crystal	space group	case	measured	theory	remark	result
lead titanate (PbTiO$_3$)	P4mm, No. 99	at 12 GPa	PbTiO3 (P4mm) at ambient pressure: Young's modulus = 81 GPa (298 K), C11 = 235 GPa (single crystal, Brillouin scattering), C12 = 101 GPa (single crystal, Brillouin scattering)	GGA-PBEsol	-	harmonic mean of the directional hole effective masses 0.399 m_e; Hill shear modulus 90.17 GPa; E$_{VRH}$ 237.0 GPa; single-crystal elastic constant C11 388.8 GPa; single-crystal elastic constant C12 156.7 GPa
sodium thallium oxide NaTlO$_2$	R$\bar{3}$m, No. 166	at 4.5 GPa	-	LDA	-	electron band mass 0.23 m_e
intermetallic AuLi	P6$_3$/mmc, No. 194	-	-	RPBE	doubtful	⟨v$_F$⟩ 8.090 10⁵ m/s
zinc-blende CdS	F-43m	-1.2% biaxial strain in the (001) plane	unstrained CdS (phase not stated): electron mass = 0.21 m_e (averaged effective mass)	GGA-PBEsol	-	electron band mass 0.11 m_e
gallium aluminum phosphide Ga$_2$AlP$_3$	P3m1, No. 156	on the lattice of Ga2AlAs3	-	HSE06@PBE	-	theoretical energy gap 1.9 eV
BaAlGeH	P3m1, No. 156	-	-	GGA-PBEsol	-	E$_{form}$ -0.6 eV per atom
AlB2-type scandium diboride	P6/mmm, No. 191	-	Young's modulus = 480 GPa (experiment quoted from Levchenko et al.)	GGA-PBEsol	-	density of states within about 0.2 eV of the Fermi energy 0.306 states/eV per atom; ⟨v$_F$⟩ 6.087 10⁵ m/s; Hill shear modulus 204.5 GPa; E$_{VRH}$ 457.8 GPa; single-crystal elastic constant C11 516.2 GPa; single-crystal elastic constant C12 48.36 GPa
diyttrium carbide (Y$_2$C)	R$\bar{3}$m, No. 166	-	volume = 22.71 Å³/atom (diffraction)	r²SCAN	-	volume 23 Å^3/atom